DFT results

formula  symmetry  case  method  remark  result  observed
orthorhombic AlCuTi₂  Pmmm  applied [001]–[100] shear of +1.5%  SevenNet-l3i5 (machine-learned potential)  -  strain energy E_s 0.296 meV per atom; tangential stress 0.418 GPa  -
rhombohedral NiCo₃Ge₄  R3  ε_biax = +1.6% in the (0001) plane, all other strains zero  BLYP  -  strain energy E_s 3.346 meV per atom; half-trace of the in-plane stress tensor (compression negative) 2.372 GPa  -
hexagonal GaInSc₂O₆  P6̄m2  -  r2SCAN+rVV10  -  CBM effective mass 0.42 m_0  -
10H-silicon carbide  P3m1  +1% [11̄00] uniaxial strain  GLLB-SC  -  computed energy band gap 3.27 eV  unstrained SiC (2H): band gap = 3.33 eV (low temperature)
orthorhombic Tl₃Ni₂O₄  Fddd  -  PBE+U  -  lattice parameter a 6.145 Å; lattice constant b 11.45 Å; cell parameter along the c axis 16.80 Å  -
C15 Zn₂Mg  Fd3̄m  ε_biax = -3% in the (001) plane, all other strains zero  r2SCAN  doubtful  strain energy E_s 19.63 meV per atom  -
trigonal AgInB₂C₂  P3̄m1  -  PBEsol  -  D(E) averaged from about 0.2 eV below to about 0.2 eV above E_F 0.178 states/eV per atom  -
cubic Mg₄GeSiO₈  F4̄3m  fixed Mg₄SnSiO₈ cell  PBE0  -  computed energy band gap 5.98 eV  -
hexagonal VMoS₄  P6̄m2  -  LDA  -  net magnetization 0.05 μB per atom  -
t-tellurium  -  external pressure of 1 GPa  LDA  -  cell volume per atom 31.3 Å³/atom  Te (P3121) at ambient pressure: volume = 33.94 Å³/atom (diffraction)
cubic PZO  -  -  r2SCAN  -  cell volume per atom 14.4 Å³/atom  PbZrO3 (Pbam): volume = 14.25 Å³/atom (300 K, diffraction)
rhombohedral Al₂BiLaO₆  R32  -  LDA  doubtful: it includes the strain energy of another functional's geometry  E_f -2.95 eV atom⁻¹  -
Ge2SeTe  P4/mmm  at 1.5 GPa  PBEsol  -  cell volume per atom 23.2 Å³/atom  -
trigonal NbBGe₂  P3m1  -  PET-OMat-S (machine-learned potential)  -  lowest q = 0 optical phonon frequency ν_opt (minus sign if imaginary) 118.2 cm^-1  -
orthorhombic Ti₂CN  Pmmn  +1.6% [010] uniaxial strain  GFN1-xTB (tight binding)  -  strain energy E_s 2.545 meV per atom; uniaxial stress (+ tensile, − compressive) 4.908 GPa  -
V4Ag5  I4/mmm  on the lattice of V4Zn5  PBE  -  D(E) averaged from about 0.2 eV below to about 0.2 eV above E_F 0.751 states/eV per atom  -
tetragonal HfGeTi₂O₈  P422  -  PET-OMat-S (machine-learned potential)  -  cell volume per atom 10.1 Å³/atom  -
trigonal In₂LuScO₆  P3̄m1  external pressure of 5 GPa  PBE  -  computed energy band gap 2.11 eV  -
L12 Ni3Fe  Pm-3m  -  PBEsol  -  lowest q = 0 optical phonon frequency ν_opt (minus sign if imaginary) 208.9 cm^-1  -
hexagonal TaSi₂ (tantalum disilicide)  P6/mmm  -  MACE-MPA-0 (machine-learned potential)  -  cell volume per atom 15.0 Å³/atom  TaSi2 (P6422): volume = 14.47 Å³/atom (diffraction)
tetragonal Sr₂SbTaO₆  P4/mmm  -  PBE  -  D(E) averaged from about 0.2 eV below to about 0.2 eV above E_F 0.118 states/eV per atom  -
rhombohedral Ni₂Co₂RuSi₁₀  R3m  ε_biax = +3.6% in the (0001) plane  PET-OMat-S (machine-learned potential)  -  strain energy E_s 21.77 meV per atom; half-trace of the in-plane stress tensor (compression negative) 7.344 GPa  -
hexagonal cadmium sulphide  -  -  PBE+D3  without LO-TO splitting  highest Γ-point phonon frequency 291 cm^-1  CdS (F-43m): highest zone-centre phonon = 246 cm⁻¹ (film, 4.1 nm, 100 K, in situ resonant Raman)
orthorhombic MoTi  Cmmm  -0.5% [010] uniaxial strain  PBE  -  lowest q = 0 optical phonon frequency ν_opt (minus sign if imaginary) 166.2 cm^-1  -
trigonal Ge₂VSbTe₅  P3m1  ε_biax = +1.6% in the (0001) plane, all other strains zero  rev-vdW-DF2  -  avg. NN distance r_NN 2.900 Å; distance from tellurium to the closest atom in its first coordination shell 2.778 Å; maximum distance from Te to its first-shell neighbors 3.115 Å  -
cubic Co₃SrO₄  Pm3̄m  -  LDA+U  -  maximum site-projected spin moment 2.533 μB  -
H₂FeO₂  -  atomically thin sheet, ε_biax = +1% in plane  WC  -  maximum site-projected spin moment 3.537 μB; strain energy E_s 0.326 meV per atom; average in-plane stress (tensile positive) 0.541 N/m  -
VTiO3  Pm-3m  at 4 GPa  LDA  -  D(E) averaged from about 0.2 eV below to about 0.2 eV above E_F 0.769 states/eV per atom; spin polarization ratio near the Fermi energy 98.05 %; maximum site-projected spin moment 3.070 μB  -
trigonal ZnCd₅S₆  P3m1  ε_biax = +0.5% in the (0001) plane  PBEsol  -  lowest q = 0 optical phonon frequency ν_opt (minus sign if imaginary) 26.85 cm^-1  -
LiNO3  R-3c  +0.75% uniaxial strain along [11-20]  PBEsol  -  cell volume per atom 9.5 Å³/atom  -
zinc metagermanate ilmenite  -  -  MACE-MPA-0 (machine-learned potential)  -  E_f -1.70 eV atom⁻¹  -
orthorhombic TiSiO₄ (titanium orthosilicate)  Cmmm  -  PET-MAD-S 1.6 (machine-learned potential)  without LO-TO splitting  highest Γ-point phonon frequency 866 cm^-1  -